Q: What does LDA give for Zn2SnGeN4 (I-4) ([001] axis strained uniaxially by +1%)?
A: The theoretical direct band gap is 0.809 eV.

Task: estimate the r2SCAN result for BaTiNiAs2 (I-4m2) (remark: doubtful: the gap is so narrow that the bands may be crossed or inverted).
Answer: theoretical direct band gap 0.154 eV

Q: What does HSE06 give for Ag2GaAlO4 (Pnnm)?
A: The theoretical direct band gap is 2.509 eV.

Q: What does HSE06 give for bismuth oxysulphide (P-3m1)?
A: The theoretical direct band gap is 2.864 eV.

Q: What does M06-2X give for Sc2InN3 (P21/m)?
A: The theoretical direct band gap is 5.223 eV.

Task: estimate the mBJ result for TiSi3O8 (Pmmm).
Answer: theoretical direct band gap 2.126 eV

Task: estimate the PBEsol+D3(BJ)-ATM result for tantalum(V) oxide (Cmmm) (sheared by +4.5% between the [001] and [100] axes).
Answer: theoretical direct band gap 2.672 eV
In the lab, unstrained Ta2O5 (Amm2) shows a band gap of 4.0 eV (powder, diffuse reflectance).

Q: What does LDA give for magnesium selenide (P4/nmm)?
A: The theoretical direct band gap is 1.859 eV.
Experiment gives MgSe (zinc blende, F-43m) a band gap of 4.05 eV (300 K).

Task: estimate the OFR2 result for Na2RaSiS4 (I-42m).
Answer: theoretical direct band gap 3.126 eV

Q: What does r²SCAN+D3(BJ) give for HfPt2Se5Te (P3m1) (remark: doubtful: the gap is so narrow that the bands may be crossed or inverted)?
A: The theoretical direct band gap is 0.860 eV.

Task: estimate the r²SCAN+D3(BJ) result for K2MgH3F (Immm) (-1% equibiaxial strain in (001)).
Answer: theoretical direct band gap 4.533 eV

Task: estimate the PBEsol result for Ge5SSeTe3 (Cm).
Answer: theoretical direct band gap 0.430 eV

Task: estimate the r²SCAN+D3(BJ) result for Zr2Sn2PtS10 (P-3m1) (under 0.5 GPa).
Answer: theoretical direct band gap 1.440 eV

Task: estimate the TPSSh result for BeCdO2 (I-42d).
Answer: theoretical direct band gap 2.382 eV

Task: estimate the PBEsol result for ScGaAl2N4 (Cmmm) ([100] axis strained uniaxially by +1.5%).
Answer: theoretical direct band gap 2.186 eV

Q: What does revTPSS give for SrAl2S4 (I422)?
A: The theoretical direct band gap is 4.126 eV.

Q: What does HSEsol give for Ca6STeSe4 (C2/m)?
A: The theoretical direct band gap is 3.389 eV.

Task: estimate the r²SCAN+D3(BJ) result for ordered GaTe0.75Se0.25 (Pm) (sheared by +3% between the [100] and [010] axes).
Answer: theoretical direct band gap 0.890 eV

Q: What does r2SCAN give for Li2TlSbO4 (I-42m)?
A: The theoretical direct band gap is 2.398 eV.

Q: What does PBEsol give for CaCdO2 (P3121)?
A: The theoretical direct band gap is 1.614 eV.
In experiments on Cd0.5Ca0.5O (alloy, Fm-3m), the optical gap is 2.83 eV.

Q: What does mBJ give for CaGa2SiN4 (I-42m)?
A: The theoretical direct band gap is 3.409 eV.

Q: What does HSE06 give for In4SiGe3O14 (R-3m)?
A: The theoretical direct band gap is 3.172 eV.

Task: estimate the vdW-DF3-opt1 result for BePbS2 (Pmc21).
Answer: theoretical direct band gap 1.345 eV

Q: What does r²SCAN+D3(BJ) give for BiIn3Se6 (Pm) (in the BiSb3Se6 lattice)?
A: The theoretical direct band gap is 1.379 eV.